Q: What does r2SCAN give for NaBaGaH6 [P3m1] (no spin)?
A: The calculated minimum vertical gap between the valence and conduction bands is 1.78 eV.

Q: What does r2SCAN+rVV10 give for MnHfN2 [#141]?
A: The maximum magnetic moment on an individual atom is 3.84 μB, the magnetic polarization J is 1.16 T, the magnitude of the spin polarization at the Fermi level is 4 % and the FM stabilisation energy against the most favourable competing order is 15.7 meV per magnetic atom.

Task: estimate the r2SCAN+rVV10 result for V3Ni4Sb4 [P-43m].
Answer: theoretical density 7.44 g/cm3, formation energy ΔE_cp relative to the most competing phases 68 meV per atom, E_coh 4.36 eV/atom and DOS(E_F) 0.70 per eV per atom

Task: estimate the r2SCAN result for HgF2 [#194].
Answer: theoretical density 10.40 g/cm3, formation energy ΔE_cp relative to the most competing phases 121 meV per atom and E_coh 2.23 eV/atom
Experimentally, HgF2 (Fm-3m) has a cohesive energy of 2.25 eV per atom (heats of formation).

Q: What does r2SCAN give for TbNbO4 [#12]?
A: The formation energy ΔE_cp relative to the most competing phases is 129 meV per atom.

Q: What does r2SCAN+U give for MnV2O5 [#15]?
A: The maximum magnetic moment on an individual atom is 4.16 μB, the magnetic polarization J is 0.00 T and the FM stabilisation energy against the most favourable competing order is -33.6 meV per magnetic atom.

Q: What does r2SCAN give for Si3As4S12 [#195]?
A: The net spin moment is 0.00 μ_B/atom.

Q: What does r2SCAN give for RuV2O6 [P42/mnm]?
A: The net spin moment is 0.00 μ_B/atom.

Task: estimate the DD-RSH-CAM with spin-orbit coupling result for Ra2BaI6 [#139].
Answer: calculated band gap 5.68 eV

Task: estimate the r2SCAN+U result for Sm2FeMoO6 [P21/c].
Answer: ΔE_f -2.89 eV/atom

Q: What does r2SCAN+rVV10 give for 1T-HfTe2 [#164]?
A: The mean atomic volume is 30.9 Å3/atom.

Q: What does r2SCAN give for KCu2TaSe4 [Ama2]?
A: The ΔE_f is -0.86 eV/atom.

Task: estimate the PBEsol result for Tl3VO4 [Imm2].
Answer: net spin moment 0.00 μ_B/atom

Q: What does r2SCAN+rVV10 give for YFeO3 [P63/mmc]?
A: The ΔE_f is -2.82 eV/atom.

Q: What does r2SCAN give for MnNbO4 [#109]?
A: The net spin moment is 0.67 μ_B/atom.

Q: What does r2SCAN give for C14 WFe2?
A: The theoretical density is 12.68 g/cm3, the formation energy ΔE_cp relative to the most competing phases is 133 meV per atom, the E_coh is 5.63 eV/atom and the DOS(E_F) is 0.66 per eV per atom.

Task: estimate the r2SCAN+rVV10 result for TlPbXeF3 [#129].
Answer: calculated band gap 4.49 eV

Task: estimate the r2SCAN result for Mn2NiZnAs2 [C2].
Answer: net spin moment 0.00 μ_B/atom

Q: What does PBE give for RbGaH2 [#62]?
A: The ΔE_f is -0.22 eV/atom.

Q: What does r2SCAN give for LaPt3Cu2 [#191]?
A: The theoretical density is 13.59 g/cm3, the E_coh is 5.54 eV/atom and the DOS(E_F) is 0.431 per eV per atom.

Q: What does r2SCAN+rVV10 give for Be3As2 [#137]?
A: The ΔE_f is -0.17 eV/atom.

Task: estimate the HSE06+D3 result for SnClF [#62].
Answer: ΔE_f -1.74 eV/atom

Q: What does an optimally tuned hybrid with spin-orbit coupling give for LiBeSb [#186]?
A: The calculated band gap is 1.17 eV.

Q: What does PBEsol give for IrOs2O6 [P42/mnm]?
A: The net spin moment is 0.00 μ_B/atom.

Q: What does r2SCAN give for Li2MgSiO4 [#31]?
A: The mean atomic volume is 10.1 Å3/atom.
As measured, Li2MgSiO4 (P21/c) has a volume of 10.51 Å³/atom (diffraction).

Task: estimate the r2SCAN result for CuCl2 [#15] (remark: the magnetic order is undecided).
Answer: net spin moment 0.00 μ_B/atom

Task: estimate the r2SCAN+rVV10 result for Na4Ra2SnAs4 [#185].
Answer: theoretical density 4.64 g/cm3, formation energy ΔE_cp relative to the most competing phases 41 meV per atom, E_coh 2.88 eV/atom and DOS(E_F) 0.00 per eV per atom

Task: estimate the PBE result for SbAs [#225].
Answer: mean atomic volume 25.0 Å3/atom
Experimentally, SbAs (R-3m) has a volume of 25.35 Å³/atom (diffraction).

Task: estimate the HSE06 result for TlAuS2 [#127].
Answer: net spin moment 0.00 μ_B/atom

Q: What does r2SCAN give for La2IrO6 [#147]?
A: The maximum magnetic moment on an individual atom is 1.07 μB and the magnetic polarization J is 0.00 T.

Q: What does r2SCAN give for Lu4Bi3 [#220]?
A: The calculated band gap is 0.00 eV.

Q: What does r2SCAN give for FeSbTe [#14]?
A: The bulk modulus is 102 GPa.